DFT results

| crystal | space group | method | remark | result | experiment |
|---|---|---|---|---|---|
| TlGe2Te3 | C2/m | HSEsol | - | calculated least direct gap 0.94 eV; density 6.26 g/cm³ | - |
| Na4P2S7 | C2 | DFT-HSE06 | - | calculated least direct gap 3.84 eV | - |
| Li2CdAl2Te5 | P3m1 | HSEsol | - | calculated least direct gap 1.13 eV; density 4.80 g/cm³; energy above competing phases 128 meV/atom | - |
| Cu2PdCl4 | P2_1/c | DFT-HSE06 | - | calculated least direct gap 1.65 eV | - |
| NbFeSb half-Heusler | - | DFT-HSE06 | - | calculated least direct gap 2.12 eV | - |
| HfO2 | P4/nmm | DFT-HSE06 | - | calculated least direct gap 4.76 eV; density 11.38 g/cm³; energy above competing phases 251 meV/atom | HfO2 (phase not stated): smallest direct gap 5.9 eV; HfO2 (tetragonal, P42/nmc): density 10 g/cm³ (high-temperature form) |
| CaSbS2Br | C2/m | DFT-HSE06 | - | calculated least direct gap 2.46 eV | - |
| LiPb2O2Cl | Cmc2_1 | r²SCAN+rVV10 | - | calculated least direct gap 2.33 eV | - |
| Al6C3N2 | R-3m | DFT-HSE06 | - | calculated least direct gap 1.27 eV | - |
| SrHfO3 | Pnma | DFT-HSE06 | - | calculated least direct gap 5.86 eV; density 7.64 g/cm³; energy above competing phases -46 meV/atom | density 7.6 g/cm³ (orthorhombic perovskite); SrHfO3 (Pnma): band gap 6.1 eV (film, spectroscopic ellipsometry) |
| Pd3Se2S4 | C2/c | DFT-HSE06 | - | calculated least direct gap 1.98 eV | - |
| K2LiCuO2 | Fmmm | DFT-HSE06 | - | calculated least direct gap 3.03 eV | - |
| NaH2F3 | Cmcm | DFT-PBE | - | calculated least direct gap 6.98 eV | - |
| Ca2ZrCl8 | P2_1/c | r²SCAN+rVV10 | - | calculated least direct gap 3.55 eV | - |
| NaBeBP2 | I-4m2 | DFT-HSE06 | - | calculated least direct gap 1.06 eV | - |
| Ta2O2Cl5 | C2/m | DFT-HSE06 | - | calculated least direct gap 1.99 eV | - |
| ordered Cs0.5Li1.5HgS2 | I-4m2 | DFT-HSE06 | - | calculated least direct gap 2.28 eV | - |
| Si2CS2 | I-4m2 | HSEsol | - | calculated least direct gap 1.93 eV; density 2.62 g/cm³ | - |
| Tl2AcInTe4 | I-42m | DFT-HSE06 | - | calculated least direct gap 1.31 eV | - |
| LiOH | P4mm | DFT-HSE06 | - | calculated least direct gap 5.65 eV | - |
| BeSnF4 | P4/n | DFT-HSE06 | - | calculated least direct gap 5.73 eV | - |
| double perovskite LiLa2NbO6 | - | DFT-HSE06 | - | calculated least direct gap 5.23 eV; density 6.11 g/cm³; energy above competing phases 12 meV/atom | - |
| CdSiN2 | Pna2_1 | DFT-HSE06 | - | calculated least direct gap 3.35 eV | - |
| ordered Cd0.25Zn0.75S | Pmn2_1 | DFT-r2SCAN | - | calculated least direct gap 2.37 eV | Cd0.25Zn0.75S (alloy, P63mc): band gap 3.2 eV (film, optical absorption) |
| BeGa2SiP4 | I-42m | DFT-HSE06 | - | calculated least direct gap 2.06 eV | - |
| TlAuS | Pmma | DFT-HSE06 | - | calculated least direct gap 0.88 eV | - |
| RaBaHf2O6 | P4/mmm | DFT-HSE06 | - | calculated least direct gap 5.30 eV; density 9.19 g/cm³; energy above competing phases 0 meV/atom | - |
| Ca2MgMoO6 | P2_1/c | r²SCANh | - | calculated least direct gap 3.88 eV; density 4.31 g/cm³; energy above competing phases 4 meV/atom | - |
| MgSb2As2 | P21/c | DFT-r2SCAN | - | calculated least direct gap 0.52 eV | - |
| huntite-type ErAl3(BO3)4 | - | r²SCAN0 | 4f levels left out | calculated least direct gap 8.88 eV | - |
| SbAsO4 | P21/m | DFT-HSE06 | - | calculated least direct gap 4.92 eV; calculated band gap with spin-orbit coupling 4.64 eV | - |
| RaBaPb | Pm | DFT-HSE06 | - | calculated least direct gap 0.19 eV | - |